MS2 run on Co3GaSnS2 (R-3m) finished: computed smallest direct gap = 0.596 eV
GGA-PBEsol run on CoPtNi (P3m1) finished: mean density of states in a window of roughly ±0.2 eV centred on EF = 1.171 states/eV per atom, average Fermi velocity = 3.270 10⁵ m/s, near-EF spin polarization = -69.99 %, max. atomic spin moment ms = 1.805 μ_B, polarization-averaged intraband plasma energy = 6.658 eV, bare in-plane plasma frequency ωp,ab = 7.191 eV
GGA-PBEsol run on GaScO3 (C2/m) finished: mean atomic volume = 10.9 Å³ per atom
GGA-PBE run on CoCuAl2 (Fm-3m), lattice fixed to that of RhCuAl2 finished: magnetic moment per atom = 0.00 Bohr magnetons per atom
PET-OMat-S (machine-learned potential) run on PdCoSe2 (R-3m) finished: single-crystal elastic constant C44 = 26.80 GPa, ν_VRH = 0.359, vL (polycrystal) = 4.081 km/s, transverse elastic wave velocity in the polycrystal = 1.914 km/s, θD^el = 242.2 K
PBE+D3(BJ) run on BiSbTe3 (P21/m) finished: cell parameter a = 7.498 Å, cell parameter along the b axis = 4.328 Å, cell length c = 10.34 Å, density ρ = 7.279 g/cm^3, average nearest-neighbor distance = 3.034 Å
r²SCAN run on ordered Sn0.25Si0.75O2 (P2/m), Pm ordering finished: cell parameter a = 4.301 Å, cell parameter along the b axis = 2.809 Å, cell length c = 8.747 Å, density ρ = 5.201 g/cm^3, average nearest-neighbor distance = 1.806 Å
GGA-PBE run on YLuSi2O7 (C2), +0.75% uniaxial deformation along [010] finished: mean atomic volume = 13.1 Å³ per atom
PW91 run on O3-type NaCrS2 (R-3m) finished: magnetic moment per atom = 0.75 Bohr magnetons per atom
GGA-PBEsol run on CaZrPd4Bi2 (R-3m), under 8 GPa finished: dilatation ΔV/V = -7.088 %
rSCAN run on BiNbSe4 (Cmmm) (remark: doubtful: it includes the strain energy of another functional's geometry) finished: formation energy per atom = -0.43 eV per atom
rSCAN run on ordered Sc0.25Ga0.25Al0.5N (P3m1) finished: formation energy per atom = -1.38 eV per atom
TPSS run on MoPt (Pmma) finished: mean density of states in a window of roughly ±0.2 eV centred on EF = 0.698 states/eV per atom, average Fermi velocity = 3.867 10⁵ m/s
rSCAN run on bcc gold finished: mean density of states in a window of roughly ±0.2 eV centred on EF = 0.273 states/eV per atom, average Fermi velocity = 14.62 10⁵ m/s, single-crystal elastic constant C11 = 145.2 GPa, single-crystal elastic constant C12 = 155.9 GPa, single-crystal elastic constant C44 = 60.31 GPa
r²SCAN run on BaPbTi2O6 (Pmm2), -2% uniaxial strain along [001] (remark: doubtful) finished: CBM effective mass = 0.72 m0
GGA-PBE run on FeNi3 (Cmmm), lattice fixed to that of PdNi3 finished: magnetic moment per atom = 1.20 Bohr magnetons per atom; vs experiment: unstrained Fe0.25Ni0.75 (Pm-3m): saturation moment per atom 1.22 μB (single crystal, 300 K, atomically ordered, volume magnetization)
PET-OMat-S+D3(BJ) (machine-learned potential) run on Al2O3 (Pna21), +2% biaxial strain in the (001) plane finished: ΔE vs. the undeformed cell = 9.983 meV per atom, average in-plane stress (tensile positive) = 8.509 GPa
DFT-LDA run on MoReS4, two-dimensional (2D) nanosheet, isotropic in-plane strain of +1.5% finished: average nearest-neighbor distance = 2.368 Å, vertical height h between the lowest and highest atoms = 3.231 Å, minimum first-shell distance around Re = 2.352 Å, first-shell Re bond distance (max.) = 2.386 Å
GGA-PBE run on HfPtSi (Pnma) finished: density ρ = 13.70 g/cm^3, average nearest-neighbor distance = 2.568 Å, cell parameter a = 6.588 Å, cell parameter along the b axis = 3.908 Å, cell length c = 7.566 Å, mean bond length between the Hf site and its 15 nearest neighbours = 3.048 Å; vs experiment: a = 6.549, b = 3.883, c = 7.506 Å (powder XRD, on the paper's own axes)
rSCAN run on PdPtSi2 (Pmn21), (001) in-plane biaxial strain of +3% finished: computed band gap = 0.00 eV
LAK run on Sn (P63/mmc) finished: mean atomic volume = 38.0 Å³ per atom; vs experiment: Sn (I41/amd): volume 27.05 Å³/atom (diffraction)
PBE+U run on Li2PtP2O7 (Imma) finished: mean atomic volume = 12.9 Å³ per atom
GGA-PBEsol run on ordered SrTi0.5Zr0.5O3 (P4/mmm), under 6 GPa finished: dilatation ΔV/V = -3.203 %
rSCAN run on SbAlO3 (P4mm) finished: CBM effective mass = 0.34 m0